First-principles data

Within HSE06@PBE, a (110)-oriented surface of SnPb$_{2}$S$_{3}$ (space group I4/mmm) (6.0 Å film) is found to have a calculated band gap of 1.99 eV.
TaNbWSe$_{4}$S$_{2}$ (space group Cm) was studied in optB88-vdW (remark: doubtful: the average over energy may be far from the value at the Fermi level itself, and can even change the other way), where its density of states within about 0.4 eV of the Fermi level equals 0.389 states/eV per atom.
The point defect O$_{N}$ (next to 2 Al and 4 In) in ordered Sc$_{0.4}$In$_{0.4}$Al$_{0.2}$N (space group Imm2) (20% O) was studied in PBE, where its calculated gap between filled and empty levels equals 0.000 eV.
Within PBE, the (110) surface of MnFe2Ni (space group P4/mmm) (3.4 Å film) is found to have a magnetic moment of 2.30 μB per atom.
Within PBEsol, the point defect Al$_{Ti}^{×}$ in Ti$_{2}$AlN MAX phase (32-atom cell) is found to have a density of states within about 0.4 eV of the Fermi level of 0.434 states/eV per atom.
A (11$\bar{2}$0)-oriented surface of Ti$_{2}$TaW$_{3}$ (space group P3m1) (6.7 Å film) was studied in r2SCAN, where its work function equals 4.76 eV.
The point defect Pb$_{Li}$ in Pd$_{3}$Li (space group Pm$\bar{3}$m) (1 in 8) was studied in PBE, where its substitution energy equals 0.40 eV.
The (110) surface of B2 ScAg (space group Pm-3m) (7.3 Å film) was studied in PW91, where its density of states within about 0.2 eV of the Fermi level equals 1.197 states/eV per atom.
A sheet of gamma-InSe (space group R3m) (2 layers) was studied in HSE06@PBE, where its calculated smallest direct gap equals 1.678 eV. Measurements on bulk InSe (rhombohedral, R3m) find a smallest direct gap of 1.35 eV.
Pd was studied in RPBE (remark: doubtful), where its density of states within about 0.4 eV of the Fermi level equals 1.606 states/eV per atom.
Within PBE, Pb substituting for Zr in HfZrCN (space group R3m) (12.5% Pb) is found to have a density of states within about 0.4 eV of the Fermi level of 0.248 states/eV per atom.
Within HSE06, a free-standing 2D crystal of hexagonal MoTe$_{2}$ (4 layers) is found to have a calculated smallest direct gap of 1.519 eV. In experiments on bulk MoTe2 (P63/mmc), the smallest direct gap is 1.06 eV (spectroscopic ellipsometry).
Within r2SCAN, Cd substituting for Al (next to 4 Ag and 8 Al) in Ag3Al4 (space group I4/mmm) (1 in 20) is found to have a lattice constant a of 2.869 Å, a lattice constant c of 28.22 Å, a mean distance from the doped site to its 12 nearest neighbours of 2.885 Å and a change in volume per atom of 1.004 %.
Within LDA, a neutral Ga vacancy in InGaAlAs3 (space group Pmm2) (24-atom cell) is found to have a calculated gap between filled and empty levels of 0.000 eV.
Within r2SCAN, a (100)-oriented surface of BeCdSn$_{2}$P$_{4}$ (space group I$\bar{4}$) (5.7 Å film) is found to have a surface energy of 0.78 J/m².
Within PBE0@PBE, the (11-20) surface of wurtzite GaAs (space group P63mc) (6.1 Å film) is found to have an electron affinity of 3.89 eV. In experiments on GaAs (F-43m), the electron affinity is 4.07 eV (300 K).
A (100)-oriented surface of RbAuO$_{2}$ (space group Cmcm) (7.1 Å film) was studied in HSE06@PBE, where its electron affinity equals 2.26 eV.
Ca$_{6}$SiCO$_{2}$ (space group Fm$\bar{3}$m) was studied in PBEsol, where its formation energy equals -1.24 eV per atom.
A (111) film of Mg2Ge (about 11 Å thick, with Ca for the outermost Mg) was studied in PBE (remark: doubtful), where its work function equals 1.99 eV.
A neutral Nb vacancy in Li2TaNbO6 (space group R3) (40-atom cell, from the pure elements) was studied in PET-OMat-S (machine-learned potential), where its formation energy equals 16.44 eV.
A (010)-oriented surface of NbW$_{2}$Mo (space group Cmm2) (9.0 Å film) was studied in revPBE, where its work function equals 4.49 eV.
Within PBEsol, a (11$\bar{2}$0)-oriented surface of ordered Ge$_{0.25}$Si$_{0.75}$ (space group P3m1) (5.8 Å film, hydrogen-capped) is found to have an ionization energy of 5.12 eV.
A (11$\bar{2}$0)-oriented surface of HfMoN$_{2}$ (space group P$\bar{6}$m2) (5.9 Å film) was studied in revPBE (remark: doubtful: it includes the strain energy of another functional's geometry), where its surface energy equals 2.08 J/m².
Within PBEsol, the point defect V$_{Mn}^{×}$ in MnCo$_{4}$Ni$_{3}$ (space group P$\bar{4}$m2) (32-atom cell) is found to have a mean outward shift of the defect site's first shell of neighbours of -0.048 Å and a largest shift of a host atom of 0.088 Å.